According to LDA, Sn2Ge3S2Se3 in R3m (uniaxial strain ε = -1.5% along [0001]) (remark: doubtful: it relaxed to a cell whose proportions differ from the given one's by over 8%) has a volume per atom of 21.9 Å3/atom.
At the LDA level, TaMo3 in P2/m shows an E_f of -0.11 eV atom⁻¹.
At the HSE06 level, Sr6SnSiNF in F-43m shows a lowest optical-branch frequency at the BZ center (negative for an imaginary mode) of -37.86 cm-1.
According to PET-OMat-S (machine-learned potential), the rubidium bismuth telluride RbBiTe2 in R-3m has a B0 of 24 GPa.
At the SevenNet-0 (machine-learned potential) level, the Zr-Cr-Cu-Ir compound Zr6Cr3CuIr2 in Cmmm shows an E_f of -0.32 eV atom⁻¹.
At the r2SCAN level, K2Mg2SbP in P21/m (2 + 2 superlattice) shows a density ρ of 2.716 g/cm³, an average distance from each atom to its closest neighbor of 2.948 Å, a unit-cell parameter a of 7.980 Å, a b lattice parameter of 4.628 Å, a cell parameter along the c axis of 9.255 Å and an interaxial angle β in the conventional cell of 90.31 °.
At the PBEsol level, the scandium indium nitride Sc2InN3 in P-3m1 (under 4 GPa) (remark: without LO-TO splitting) shows a highest phonon wavenumber at q = 0 (without LO–TO splitting) of 631 cm-1.
According to PBEsol, the sodium cadmium iridium hydride NaCdIrH6 in F-43m (in the NaMgIrH6 lattice) (remark: without LO-TO splitting) has a highest phonon wavenumber at q = 0 (without LO–TO splitting) of 2103 cm-1.
According to PBEsol+D3, Ag2ZnSiS4 in Pmn21 has a volume per atom of 19.5 Å3/atom.
According to PBEsol, the Ta-Co-Al compound TaCo4Al5 in P4/mmm has a density of states within about 0.2 eV of the Fermi energy of 0.481 states/eV per atom, a Voigt–Reuss–Hill shear modulus of 113.9 GPa, a Young's modulus (Voigt–Reuss–Hill average) of 283.7 GPa, an elastic tensor component C11 of 323.8 GPa, an elastic tensor component C12 of 111.9 GPa and an elastic tensor component C13 of 133.4 GPa.
According to rVV10, ZrSn3S3Se5 in P3m1 has a B0 of 35 GPa.
In the lab, YTaO4 (P2/c) shows a volume of 12.22 Å³/atom (diffraction). According to SCAN, YTaO4 in I-4m2 has a volume per atom of 14.6 Å3/atom.
According to r2SCAN, Ti3GeO8 in C222 has a volume per atom of 11.2 Å3/atom.
At the PET-MAD-S 1.6 (machine-learned potential) level, Ga3AlBSb5 in R3m shows an elastic tensor component C44 of 32.22 GPa, a polycrystalline Poisson's ratio ν (Hill average) of 0.243, a Vickers hardness HV from an empirical formula of 5.211 GPa, a longitudinal sound velocity vl (polycrystalline) of 4.377 km s⁻¹, a polycrystalline transverse sound velocity of 2.550 km s⁻¹ and an elastic Debye temperature θD of 281.5 K.
According to r2SCAN, Ra2ZnSeO6 in Fm-3m has a lowest optical-branch frequency at the BZ center (negative for an imaginary mode) of 59.59 cm-1.
At the PBEsol level, MnPd2PtO6 in Cmmm (+1.5% biaxial strain in the (001) plane) shows a volume per atom of 11.1 Å3/atom.
As measured, CdS (P63mc) has a band gap of 2.42 eV (bulk). At the r²SCAN+D3(BJ) level, the cadmium sulfide CdS in P3_221 shows a calculated Eg (direct) of 1.621 eV.
According to HSE06+D3(BJ), the aluminum silicide Al2Si in P-3m1 has a density of states within about 0.2 eV of the Fermi energy of 0.253 states/eV per atom and an average Fermi velocity of 12.12 10⁵ m/s.
At the MACE-MPA-0 (machine-learned potential) level, the Nb-Ni compound Nb5Ni in Cmmm (under biaxial strain of -2% in the (001) plane) (remark: without LO-TO splitting) shows a highest phonon wavenumber at q = 0 (without LO–TO splitting) of 220 cm-1.
According to r²SCAN+D3(BJ), the strontium thallium oxide SrTl2O2 in R-3m (in the CaTl2O2 lattice) has an average distance from each atom to its closest neighbor of 2.498 Å and an average Sr-site bond length (6 nearest neighbors) of 2.474 Å.
At the LAK level, the lithium tin arsenide LiSnAs in R-3m (remark: doubtful: it includes the strain energy of another functional's geometry) shows an E_f of -0.32 eV atom⁻¹.
At the HSE06 level, the potassium scandium sulfide KScS2 in P-3m1 shows a lowest optical-branch frequency at the BZ center (negative for an imaginary mode) of 96.45 cm-1.
At the MS0 level, BiSb3S4Te2 in Cm shows a calculated VBM–CBM gap of 0.70 eV.
According to r²SCAN+D3(BJ)-ATM, InGaScAsS3 in Cm has a frequency of the highest optical mode at Γ in the computed cell of 409.4 cm-1.